Simulation summary

Within r2SCAN, Ti2MgO5 (Cc, No. 9) (remark: without LO-TO splitting) is found to have a highest zone-center phonon of 790 cm⁻¹. In the lab, Ti2MgO5 (alloy, Cmcm) shows a highest zone-centre phonon of 782.5 cm⁻¹ (Raman).

TaGdON2 (Pna21, No. 33) was studied in HSE06, where its calculated band gap equals 2.4 eV.

Within r2SCAN, TaTiSr2O6 (I4/m, No. 87) is found to have a contrast of the reflectance between polarisations at 555 nm of 0 points.

Nb3VO5 (P21/m) was studied in r2SCAN+U, where its density equals 6.88 g/cm³, its energy above competing phases equals 231 meV/atom and its states at Fermi level equals 0.17 per eV per atom.

Sb4As2Te3 (P-3m1) was studied in r2SCAN+D4, where its formation energy equals 0.0 eV per atom.

Within r2SCAN, α-PbO2-type GeO2 (Pbcn, No. 60) (temperature: 300, grain: 20) is found to have a lattice thermal conductivity along c at 300 K by the Boltzmann equation in r2SCAN of 31.23 W/(m K). When GeO2 (P42/mnm) is measured, the thermal conductivity is 52.9 W/(m K) (film, 1100 nm, along c, 300 K, time-domain thermoreflectance).

AlSiS (R-3m, No. 166) was studied in r2SCAN+rVV10, where its bulk modulus equals 43 GPa.

Within PBEsol, NbB4 (P63/mmc, No. 194) is found to have a formation energy of -0.2 eV per atom.

Within r2SCAN0, H-type La2Si2O7 (remark: without LO-TO splitting) is found to have a highest zone-center phonon of 1066 cm⁻¹.

Within r2SCAN, Ag2ZnSiTe4 (Pmn21) is found to have a formation energy of -0.2 eV per atom.

Mn4Fe3 (P6/mmm) (double counting: fixed, bands: r2scan, kelvin: 600) was studied in r2SCAN+DMFT at 600 K with a fixed double counting, where its resistivity's change with a tenth of the assumed scattering rate equals 6 %, its paramagnet's power factor at 600 K by DMFT equals 0.5 μW/(cm K²) and its paramagnet's electronic thermal conductivity at 600 K by DMFT equals 13.5 W/(m K).

Within r2SCAN, TaTiN3 (R-3, No. 148) is found to have a formation energy of -1.3 eV per atom.

BaNaN (P213, No. 198) was studied in r2SCAN, where its formation energy equals -0.2 eV per atom.

Within r2SCAN, CaB2O4(I) (remark: without LO-TO splitting) is found to have a highest zone-center phonon of 1612 cm⁻¹.

Within r2SCAN, Zr8S (P63/mcm) is found to have a largest atomic moment of 0.59 μB, a magnetisation of 0.00 T, a size of the spin polarisation at Fermi level of 0.00 % and a lead of parallel spins over the best other order of -16 meV per magnetic atom.

Within r2SCAN, MgAgLuTe3 (P3m1, No. 156) is found to have a magnetic moment of 0.0 μB per atom.

a BeFe2As2(011) slab (P21/m, No. 11) was studied in r2SCAN, where its surface energy equals 0.8 J/m².

FePrO4 (P21/c, No. 14) was studied in r2SCANh, where its formation energy equals -2.2 eV per atom.

Within HSEsol, Ga2HgSi6Se2 (R-3m, No. 166) is found to have a magnetic moment of 0.0 μB per atom.

Pb2SeS (R-3m, No. 166) (temperature: 900, bands: hse06, carriers: electrons, doping: 19) was studied in r2SCAN's bands fitted to HSE06's (with spin-orbit coupling), where its band gap of the bands used, in HSE06 with spin-orbit coupling equals 0.24 eV.

Within r2SCAN, with independent particles, Hf2B2Bi (P-6m2, No. 187) is found to have a film's extinction coefficient k at 365 nm of 2.41 and a film's refractive index n at 365 nm of 2.61.

Within r2SCAN+rVV10, CdBi2Te4 (R-3m, No. 166) is found to have a formation energy of -0.3 eV per atom.

Within r2SCAN+U, MoWO4 (I41md, No. 109) is found to have a formation energy of -2.1 eV per atom.

Ba3Zn2Ga4 (Cmmm) was studied in r2SCAN, where its volume equals 29 Å³ per atom.